1. Li-Ra-Hg compound Li3RaHg2 (P6/mmm, no. 191): r2SCAN meta-GGA minimum plasma energy over polarizations 4.25 eV, planar-surface αs 26 %, LSPR quality factor −ε′/ε″ (λ = 555 nm) 1.81, 555 nm reflectivity 76 %, daylight transmittance at a film thickness of 10 nm 46 %, variation of reflectance R with polarisation at 555 nm 11 points
2. KSr(CO3)F (P-6m2, no. 187): DD-r²SCANH with spin-orbit coupling theoretical bandgap energy 8.74 eV [measured: optical gap 6.36 eV (single crystal, UV transmission cut-off wavelength)]
3. YBiO2Cl2 (P4/nmm, no. 129): r²SCAN+D4 theoretical density 6.26 g/cm^3, energy above the lowest-energy combination of other phases 17 meV per atom
4. K4BeAs2 (potassium beryllium arsenide) (R-3m, no. 166): r2SCAN meta-GGA theoretical Kane energy at the minimum direct band gap 0.00 eV
5. SnWO4 (C2/c): HSE06 hybrid DFT theoretical bandgap energy 3.12 eV [measured: SnWO4 (β, P213): optical gap 2.91 eV (powder, microcubes)]
6. Na7InS3 (sodium indium sulfide) (P4/nmm, no. 129): r²SCAN+rVV10 magnetization M 0.01 μB/atom
7. SnGe2N4 (Fd-3m): r2SCAN meta-GGA ε_inf 6.88, minimum optical phonon frequency at q = 0 162 1/cm, maximum phonon frequency ω_max at Γ (with NAC) 850 1/cm
8. AgPd3O3 (silver palladium oxide) (Pmm2, no. 25): r2SCAN meta-GGA E_form -0.36 eV atom⁻¹